Calculations on Mn2Mo3Pt2Ni3 in P4/mmm, No. 123 (lattice fixed to that of Mn2Fe3Pt2Ni3) with v2-sregTM yield a density of states within about 0.2 eV of the Fermi level of 0.855 states/eV per atom, a spin polarisation near the Fermi level of -9.52 % and a largest spin moment on one atom of 3.183 μB.

Calculations on TeO2Cl2 in P4/mmm, No. 123 with HSE06+D3(BJ) yield a calculated smallest direct gap of 1.688 eV.

With SOGGA, we obtain for Rh4AgCu in Amm2, No. 38 a density of states within about 0.2 eV of the Fermi level of 1.727 states/eV per atom.

Calculations on Cu2SnSb in P-6m2, No. 187 with TPSS yield a density of states within about 0.2 eV of the Fermi level of 0.387 states/eV per atom.

With optB88-vdW+U, we obtain for C6H15Cl3CuN2O in Pna21, No. 33 (at 1.5 GPa) a net moment of 0.04 μB/atom.

With DFT-r2SCAN, we obtain for AlW4Mo5 in P4/mmm, No. 123 a volume of 15.7 Å³/atom.

Calculations on SrMg3SiN4 in Cm, No. 8 with MS-PBEl yield a volume of 12.8 Å³/atom. When SrMg3SiN4 (I41/a) is measured, the volume is 12.40 Å³/atom (293 K, diffraction).

With DFT-HSE06, we obtain for SrPtPb in P213, No. 198 a density of states within about 0.4 eV of the Fermi level of 0.371 states/eV per atom.